First-principles data

HSE06 hybrid DFT run on Al4Ta2Zr (I4/mmm, tetragonal) finished: heat of formation = -0.45 eV/atom
GGA-PBEsol run on Y2Cu2In (Immm) finished: heat of formation = -0.37 eV/atom
TM run on B2GaO3S3Sr (P1, triclinic) (remark: doubtful: it includes the strain energy of another functional's geometry) finished: heat of formation = -1.54 eV/atom
PET-OMat-S (machine-learned potential) run on Cr2Ga (I4/mmm) finished: heat of formation = -0.03 eV/atom
DFT-LDA run on Ge2YZn2 (P-3m1, trigonal) (remark: doubtful: it includes the strain energy of another functional's geometry) finished: heat of formation = -0.37 eV/atom
GGA-PBEsol run on Mg4S5Sn (Immm, orthorhombic) finished: heat of formation = -1.24 eV/atom
r2SCAN meta-GGA run on NaAu3SnTe4 (P-43m) finished: heat of formation = -0.05 eV/atom
r2SCAN meta-GGA run on Cd2K2Li2SSe3 (C2, monoclinic) finished: heat of formation = -1.20 eV/atom
r2SCAN+D3(BJ) run on W4Se3STe4 (Cm) finished: heat of formation = -0.37 eV/atom
HSE06 hybrid DFT run on Na4S3Se3Zr2 (Cm, monoclinic) finished: heat of formation = -1.47 eV/atom
DFT-LDA run on BaC8Sr3 (C2, monoclinic) (remark: doubtful: the cell isn't fully relaxed) finished: heat of formation = 0.17 eV/atom
r2SCAN meta-GGA run on GaIn2Sb3 (Imm2, orthorhombic) finished: heat of formation = -0.23 eV/atom
rVV10 run on Ga2AlB2N5 (Imm2) finished: heat of formation = -0.73 eV/atom
MACE-MPA-0 (machine-learned potential) run on Mo5Rh2Ta (P-4m2, tetragonal) finished: heat of formation = -0.08 eV/atom
DFT-LDA run on CdLi2MgN2 (R3m, rhombohedral) (remark: doubtful: it includes the strain energy of another functional's geometry) finished: heat of formation = -0.50 eV/atom
MACE-MPA-0 (machine-learned potential) run on O2Sc2Te (P-3m1, trigonal) finished: heat of formation = -2.79 eV/atom
HSE06 hybrid DFT run on BaLu2Se3 (P-3m1, trigonal) finished: heat of formation = -1.91 eV/atom
GGA-PBEsol run on YPt3P (P4mm) finished: heat of formation = -1.05 eV/atom
GGA-PBEsol run on MoN4Ta2W (Pmm2, orthorhombic) finished: heat of formation = -0.86 eV/atom
SevenNet-l3i5 (machine-learned potential) run on CuS2SeSnY (Cc, monoclinic) finished: heat of formation = -1.02 eV/atom
DFT-LDA run on CaGe3Rh (I4mm, tetragonal) finished: heat of formation = -0.61 eV/atom
DFT-LDA run on Ba6S5 (C2/m, monoclinic) (remark: doubtful: it includes the strain energy of another functional's geometry) finished: heat of formation = -1.99 eV/atom
GGA-PBEsol run on Ba3Lu4O9 (R3, rhombohedral) finished: heat of formation = -3.27 eV/atom
r2SCAN+rVV10 run on Ti3Cu4 (I4/mmm) finished: heat of formation = -0.15 eV/atom; vs experiment: formation enthalpy -68 kJ/mol (calorimetry)